How well do first-principles methods describe MgPSe3 (R-3)?

Lattice constant c. Calculations give 20.64 Å with HSE06+D3 and 20.15 Å with r2SCAN+D3(BJ). Measurements give 20.146 Å (295 K, powder X-ray diffraction) and 20.194 Å (single crystal, single-crystal X-ray diffraction).

Lattice constant a. Calculations give 6.373 Å with r2SCAN+D3(BJ) and 6.372 Å with HSE06+D3. Experiment gives 6.392 Å (295 K, powder X-ray diffraction).

Volume. Calculations give 22.41 Å³/atom with DFT (LDA), 24.42 Å³/atom with rVV10, 23.9 Å³/atom with MACE-MPA-0+D3(BJ) (machine-learned potential), 22.73 Å³/atom with SevenNet-0+D3(BJ) (machine-learned potential), 25.13 Å³/atom with DFT-r2SCAN, 23.83 Å³/atom with rev-vdW-DF2, 22.43 Å³/atom with HSE06+D3, 23.55 Å³/atom with vdW-DF-cx, 26.93 Å³/atom with DFT-HSE06, 23.88 Å³/atom with r2SCAN+rVV10, 27.95 Å³/atom with DFT-PBE, 23.7 Å³/atom with r2SCAN+D3(BJ), 23.16 Å³/atom with PET-OMat-S+D3(BJ) (machine-learned potential) and 24.25 Å³/atom with HSEsol. In the lab it is 23.91 Å³/atom (diffraction).